Experimentally, TaSi2 (P6422) has a = 4.773, c = 6.552 Å (CrSi2 type). vdW-DF3-opt2 predicts that C40 TaSi2 [P6422] has a lattice parameter along the a axis of 4.792 Å and a c-axis length of 6.583 Å.

In the lab, LiNbO3 (R3c) shows a = 5.15, c = 13.863 Å (ferroelectric, single crystal, 298 K). HSEsol predicts that ferroelectric lithium niobate [R3c] has a lattice parameter along the a axis of 5.095 Å and a c-axis length of 13.721 Å.

When KMgF3 (Pm-3m) is measured, a = 4 Å (perovskite). r²SCAN+D4 predicts that parascandolaite (potassium magnesium fluoride) has a lattice parameter along the a axis of 3.973 Å.

In the lab, Ag (Fm-3m) shows a = 4.085 Å (fcc). vdW-DF-cx predicts that 3C-silver has a lattice parameter along the a axis of 4.065 Å.

In the lab, Co (P63/mmc) shows a = 2.51 Å (hcp, 298 K). OFR2 gives hcp Co [P63/mmc] a lattice parameter along the a axis of 2.458 Å and a c-axis length of 3.976 Å.

As measured, CsHoZnTe3 (Cmcm) has a = 4.376, b = 16.721, c = 11.582 Å (153 K, X-ray diffraction, on the paper's own axes). SCAN gives orthorhombic CsHoZnTe3 [Cmcm] a lattice parameter along the a axis of 4.380 Å, a b of 17.042 Å and a c-axis length of 11.604 Å.

In experiments on Pb2MnO4 (P-421c), a = 12.773, c = 5.142 Å (diffraction). HSE06 hybrid DFT gives tetragonal Pb2MnO4 [P-421c] a lattice parameter along the a axis of 12.932 Å and a c-axis length of 5.116 Å.

In the lab, SbF3 (Ama2) shows a = 7.26, b = 7.46, c = 4.95 Å (single crystal, single-crystal diffraction, on the paper's own axes). AM05 gives orthorhombic antimony trifluoride [Ama2] a lattice parameter along the a axis of 6.985 Å, a b of 7.950 Å and a c-axis length of 5.239 Å.